evGW0@r²SCAN run on alpha-cristobalite GeO2 (P41212) finished: theoretical direct band gap = 6.659 eV; vs experiment: GeO2 (rutile, P42/mnm): band gap 4.68 eV (10 K, optical absorption)
HSE06 run on Hg₆Ca₂S₅Se₃ (P3m1) finished: theoretical direct band gap = 0.434 eV
PBEsol+D3 run on C₆H₄S₄ (P1̄), at 3 GPa finished: theoretical direct band gap = 1.460 eV
QSGW run on ZrAl₂BaO₆ (R32) finished: theoretical direct band gap = 5.857 eV
B1WC run on Sn₃Hg₂Pb₃S₈ (Cm) (remark: doubtful) finished: theoretical direct band gap = 0.682 eV
mTASK run on AsNO (Cc), on the lattice of PNO finished: theoretical direct band gap = 5.447 eV
optB88-vdW run on HfOS (P213), -1.5% uniaxial strain along [001] finished: theoretical direct band gap = 3.450 eV
LAK run on Ba5N4 (Cmce) finished: theoretical direct band gap = 0.906 eV
r²SCAN+D3(BJ) run on ZnSe (R3̄m) finished: theoretical direct band gap = 2.292 eV; vs experiment: ZnSe (sphalerite, F-43m): band gap 2.58 eV (at Γ)
vdW-DF-C09 run on AuRbF₆ (R3̄), +1% biaxial strain in the (0001) plane finished: theoretical direct band gap = 1.938 eV
r²SCAN+rVV10 run on AlGa₃In₄P₈ (P4̄m2) finished: theoretical direct band gap = 1.509 eV
r²SCAN+D3(BJ) run on Se (C2/c) (remark: doubtful: the cell may not be fully relaxed) finished: theoretical direct band gap = 1.168 eV; vs experiment: Se (P3221): smallest direct gap 1.95 eV (at an unstated temperature)
HSE06 run on Li2CuSbS4 (Pc), -2% biaxial strain in the (001) plane finished: theoretical direct band gap = 2.164 eV, median optical transition energy = 6.654 eV
HSE06 run on Ga4PAsSb2 (Amm2), at 0.5 GPa finished: theoretical direct band gap = 0.756 eV, median optical transition energy = 4.435 eV
r²SCAN+rVV10 run on Ga₂Zn₂S₅ (P6₃/mmc) finished: theoretical direct band gap = 1.483 eV
HSE06 run on GaInAg₂S₄ (I4̄2m) finished: theoretical direct band gap = 1.558 eV, median optical transition energy = 6.683 eV
PBE0@PBE run on CaCd2P2 (P-3m1), -1% biaxial strain in the (0001) plane finished: theoretical direct band gap = 2.355 eV; vs experiment: unstrained CaCd2P2 (P-3m1): band gap 1.58 eV (powder, photoluminescence)
SCAN0 run on CePtSi (P63/mmc) finished: theoretical direct band gap = 1.106 eV
HSE06 run on Al₄GaN₂P₃ (R3m), -1.6% biaxial strain in the (10-10) plane finished: theoretical direct band gap = 0.493 eV
PBEsol run on Sr3PbSn2O9 (P-3m1), at 4 GPa finished: theoretical direct band gap = 0.825 eV
TASK run on Ga₂CaSe₂Te₂ (Cccm), +3.6% biaxial strain in the (001) plane, other dimensions held finished: theoretical direct band gap = 1.917 eV
DD-r²SCANH run on AlCuMg₂Te₄ (I4̄2m) finished: theoretical direct band gap = 2.738 eV
DD-r²SCANH run on CB₄Cl₆O (R3m), at 1 GPa finished: theoretical direct band gap = 7.290 eV
HSE06 run on Sr2Ta2O7 (Cmc21), +2% biaxial strain in the (001) plane finished: theoretical direct band gap = 4.289 eV; vs experiment: unstrained Sr2Ta2O7 (Cmcm): band gap 4.6 eV
mBJ run on CdGeAs2 (I-42d), on the lattice of CdGeP2 finished: theoretical direct band gap = 1.278 eV; vs experiment: unstrained CdGeAs2 (I-42d): band gap 0.53 eV
HSE06 run on Hg₃CdTe₄ (I4̄2m), +2% biaxial strain in the (100) plane finished: theoretical direct band gap = 0.156 eV, energy difference ΔE with respect to the unstrained lattice = 4.271 meV/atom, average in-plane stress (tensile positive) = 0.886 GPa
TPSSh run on AgYSe₂ (C2/m) finished: theoretical direct band gap = 2.445 eV
HSE06 run on AgMgRbTe₂ (Cmme) finished: theoretical direct band gap = 2.944 eV
HSE06 run on ZnCa₂SO₆ (R3̄) finished: theoretical direct band gap = 4.042 eV, directional harmonic mean hole mass ⟨1/m_h*⟩⁻¹ = 1.860 m₀
r²SCANh run on C₅H₁₃O₃P (P2₁/c) finished: theoretical direct band gap = 6.385 eV
HSE06+D3 run on CTe2 (Pbcn), at 1.5 GPa finished: theoretical direct band gap = 1.035 eV
HSE06 run on HfAg₂TeO₆ (R3) finished: theoretical direct band gap = 2.556 eV, median optical transition energy = 10.48 eV